Simulation summary

Ru3Al in Fm-3m, No. 225, using the Fe3Al cell parameters by MACE-MPA-0 (machine-learned potential) (remark: without LO-TO splitting) => highest phonon wavenumber at q = 0 (without LO–TO splitting) 368 1/cm
Ba4MgS5 in R-3m, No. 166 by GGA-PBEsol (remark: without LO-TO splitting) => highest phonon wavenumber at q = 0 (without LO–TO splitting) 286 1/cm
CuRh2Pt in I-4m2, No. 119 by SevenNet-l3i5 (machine-learned potential) (remark: without LO-TO splitting) => highest phonon wavenumber at q = 0 (without LO–TO splitting) 183 1/cm
bcc SF6 in Im-3m, No. 229, at a pressure of 8 GPa by rVV10 (remark: without LO-TO splitting) => highest phonon wavenumber at q = 0 (without LO–TO splitting) 836 1/cm
Li3NbO4 in I4/mmm, No. 139, -1.5% isotropic strain within the (110) plane by GGA-PBEsol (remark: without LO-TO splitting) => highest phonon wavenumber at q = 0 (without LO–TO splitting) 689 1/cm
B2 LuZn in Pm-3m by PBEsol+SOC (remark: without LO-TO splitting) => highest phonon wavenumber at q = 0 (without LO–TO splitting) 143 1/cm
NaBiS2 in R-3m, No. 166 by r²SCAN (remark: without LO-TO splitting) => highest phonon wavenumber at q = 0 (without LO–TO splitting) 258 1/cm
Ca3Fe2PbO9 in P-3m1, No. 164 by PET-OMat-S (machine-learned potential) (remark: doubtful: it relaxed to a cell whose proportions differ from the given one's by over 8%; without LO-TO splitting) => highest phonon wavenumber at q = 0 (without LO–TO splitting) 683 1/cm
Ti2Te in P63/mmc by HSE (remark: without LO-TO splitting) => highest phonon wavenumber at q = 0 (without LO–TO splitting) 337 1/cm
Ge6SiC in P3m1, No. 156 by GGA-PBEsol (remark: without LO-TO splitting) => highest phonon wavenumber at q = 0 (without LO–TO splitting) 629 1/cm
PtTiCuAl3 in Pmm2 by GGA-PBEsol (remark: without LO-TO splitting) => highest phonon wavenumber at q = 0 (without LO–TO splitting) 329 1/cm
half-Heusler HfIrBi in F-43m by r²SCAN (remark: without LO-TO splitting) => highest phonon wavenumber at q = 0 (without LO–TO splitting) 158 1/cm
LaAlF6 in R-3 by r²SCAN (remark: without LO-TO splitting) => highest phonon wavenumber at q = 0 (without LO–TO splitting) 633 1/cm
fergusonite LuNbO4 in C2/c, +2.4% uniaxial strain along [100] by r²SCAN (remark: without LO-TO splitting) => highest phonon wavenumber at q = 0 (without LO–TO splitting) 801 1/cm
ZnAl4P4S in R3m by MACE-MPA-0 (machine-learned potential) (remark: without LO-TO splitting) => highest phonon wavenumber at q = 0 (without LO–TO splitting) 435 1/cm
Ba2CuZnGe2 in P-6m2, No. 187 by PET-OMAD-S (machine-learned potential) (remark: without LO-TO splitting) => highest phonon wavenumber at q = 0 (without LO–TO splitting) 209 1/cm
Ca2SnSe2S in Imm2, +0.75% biaxial strain in the (001) plane by GGA-PBEsol (remark: without LO-TO splitting) => highest phonon wavenumber at q = 0 (without LO–TO splitting) 213 1/cm
CB4Cl6O in R3m, No. 160 by HSE06+D3(BJ) (remark: without LO-TO splitting) => highest phonon wavenumber at q = 0 (without LO–TO splitting) 2255 1/cm
WPd2 in Immm, +2% biaxial strain in the (001) plane by HSE (remark: without LO-TO splitting) => highest phonon wavenumber at q = 0 (without LO–TO splitting) 229 1/cm
AgPt in P4/nmm, No. 129, using the RuPt cell parameters by r²SCAN (remark: without LO-TO splitting) => highest phonon wavenumber at q = 0 (without LO–TO splitting) 244 1/cm
3R-MoSe2 by PET-OMAD-S+D3(BJ) (machine-learned potential) (remark: without LO-TO splitting) => highest phonon wavenumber at q = 0 (without LO–TO splitting) 354 1/cm [experimental value: MoSe2 (bilayer, P63/mmc): highest zone-centre phonon = 354 cm⁻¹ (few layers, 2 layers, 4 K, near-resonant Raman)]
Y2C electride in R-3m, No. 166, +4.5% shear deformation between [11-20] and [1-100] by PET-OMat-S (machine-learned potential) (remark: without LO-TO splitting) => highest phonon wavenumber at q = 0 (without LO–TO splitting) 388 1/cm
Sc8Zr2ZnIn in I4/mmm, No. 139 by GGA-PBEsol (remark: without LO-TO splitting) => highest phonon wavenumber at q = 0 (without LO–TO splitting) 232 1/cm
Hf2GaO in P6_3/mmc, No. 194 by HSE (remark: without LO-TO splitting) => highest phonon wavenumber at q = 0 (without LO–TO splitting) 456 1/cm
CoAuBi3 in P2_1/m, No. 11 by PET-OMat-S (machine-learned potential) (remark: without LO-TO splitting) => highest phonon wavenumber at q = 0 (without LO–TO splitting) 203 1/cm
LaBi2O4Br in P4/mmm, No. 123 by LDA (remark: without LO-TO splitting) => highest phonon wavenumber at q = 0 (without LO–TO splitting) 518 1/cm
VFeO3 in R3, No. 146 by SevenNet-0 (machine-learned potential) (remark: without LO-TO splitting) => highest phonon wavenumber at q = 0 (without LO–TO splitting) 461 1/cm
NbAs2 in P6_422, No. 181 by HSE (remark: without LO-TO splitting) => highest phonon wavenumber at q = 0 (without LO–TO splitting) 206 1/cm [experimental value: NbAs2 (monoclinic, C2/m): highest zone-centre phonon = 300 cm⁻¹ (single crystal, 10 K, polarized Raman scattering)]
AgPbTeF in P4/nmm by SevenNet-l3i5 (machine-learned potential) (remark: without LO-TO splitting) => highest phonon wavenumber at q = 0 (without LO–TO splitting) 195 1/cm
Sc4InAl in P-6m2, +4.5% shear strain between [0001] and [1-100] by PET-MAD-S 1.6 (machine-learned potential) (remark: without LO-TO splitting) => highest phonon wavenumber at q = 0 (without LO–TO splitting) 283 1/cm
TaAl3 in P4/mmm, No. 123 by r²SCAN (remark: without LO-TO splitting) => highest phonon wavenumber at q = 0 (without LO–TO splitting) 304 1/cm
Ta4NbW in C2/m, +0.8% biaxial strain in the (010) plane by PET-OMAD-S (machine-learned potential) (remark: without LO-TO splitting) => highest phonon wavenumber at q = 0 (without LO–TO splitting) 198 1/cm